{"formula": "NiCoMn₂Sb₂", "sg": "No. 160", "case": "ε_biax = -0.8% in the (112̄0) plane", "xc": "PBE", "average volume per atom [A^3/atom]": 17}
{"formula": "Ti₃Mg₂O₈", "sg": "No. 186", "case": "uniaxial [0001] strain of +1.5%", "xc": "PBEsol", "average volume per atom [A^3/atom]": 11}
{"formula": "LiAuTe", "sg": "Fddd", "xc": "PBE+D3(BJ)", "average volume per atom [A^3/atom]": 25}
{"formula": "FeMnTi₂", "sg": "No. 123", "case": "ε_biax = +1.5% in the (001) plane", "xc": "CHGNet 0.3.0 (machine-learned potential)", "average volume per atom [A^3/atom]": 13}
{"formula": "SnSc₂CdO₆", "sg": "No. 187", "xc": "PBEsol", "average volume per atom [A^3/atom]": 13}
{"formula": "MnS", "sg": "P63/mmc", "case": "at 3 GPa", "measured": "MnS (F-43m) at ambient pressure: volume = 21.95 Å³/atom (diffraction)", "xc": "PBE", "average volume per atom [A^3/atom]": 15}
{"formula": "Fe₂BiTiO₆", "sg": "No. 146", "case": "under an applied pressure of 6 GPa", "xc": "PET-OMat-S (machine-learned potential)", "average volume per atom [A^3/atom]": 12}
{"formula": "NiCo₂RuSi₈", "sg": "No. 8", "xc": "PBEsol", "average volume per atom [A^3/atom]": 13}
{"formula": "MnFeCoNi", "sg": "Pmm2", "case": "-0.8% biaxial strain in the (001) plane", "xc": "PET-OMat-S (machine-learned potential)", "average volume per atom [A^3/atom]": 11}
{"formula": "Ni₄CoSi₁₀", "sg": "No. 87", "case": "ε_biax = +2% in the (001) plane", "xc": "r²SCAN", "average volume per atom [A^3/atom]": 13}
{"formula": "magnesium", "sg": "No. 229", "measured": "Mg (P63/mmc): volume = 23.79 Å³/atom (diffraction)", "xc": "r²SCAN", "average volume per atom [A^3/atom]": 23}
{"formula": "PbSi₂Ge₃", "sg": "No. 20", "xc": "PBE", "average volume per atom [A^3/atom]": 25}
{"formula": "B2 CoTi", "case": "uniaxial [111] strain of -2.25%", "xc": "LDA", "remark": "doubtful", "average volume per atom [A^3/atom]": 12}
{"formula": "GaYN₂", "sg": "No. 166", "xc": "optB88-vdW", "average volume per atom [A^3/atom]": 12}
{"formula": "ordered Ge₀.₅Sn₀.₅O₂", "sg": "No. 115", "xc": "MACE-MPA-0 (machine-learned potential)", "average volume per atom [A^3/atom]": 11}
{"formula": "alpha-quartz silica", "sg": "No. 154", "case": "ε_biax = -1.5% in the (0001) plane", "measured": "unstrained SiO2 (P3221): volume = 12.56 Å³/atom (diffraction)", "xc": "non-SCC DFTB (tight binding)", "average volume per atom [A^3/atom]": 12}
{"formula": "nitratine (NaNO3)", "sg": "R-3c", "measured": "volume = 12.28 Å³/atom (diffraction)", "xc": "MACE-MPA-0 (machine-learned potential)", "average volume per atom [A^3/atom]": 13}
{"formula": "CuPdTi₂", "sg": "No. 25", "xc": "PBEsol", "average volume per atom [A^3/atom]": 14}
{"formula": "Sc2InN3", "sg": "Immm", "case": "at 2 GPa", "xc": "PBE", "average volume per atom [A^3/atom]": 12}
{"formula": "NbHfN₂", "sg": "No. 12", "xc": "PET-MAD-S 1.6 (machine-learned potential)", "average volume per atom [A^3/atom]": 11}
{"formula": "MoW₂TaS₈", "sg": "No. 25", "case": "uniaxial [100] strain of -3%", "xc": "r²SCAN+rVV10", "average volume per atom [A^3/atom]": 18}
{"formula": "InGaAsSb", "sg": "R3m", "case": "+3% biaxial strain in the (0001) plane", "xc": "PET-OMAD-S (machine-learned potential)", "average volume per atom [A^3/atom]": 30}
{"formula": "Au₂Hf", "sg": "No. 139", "xc": "PBEsol", "average volume per atom [A^3/atom]": 18}
{"formula": "GaYSe₂H₂", "sg": "No. 25", "xc": "PBEsol", "average volume per atom [A^3/atom]": 15}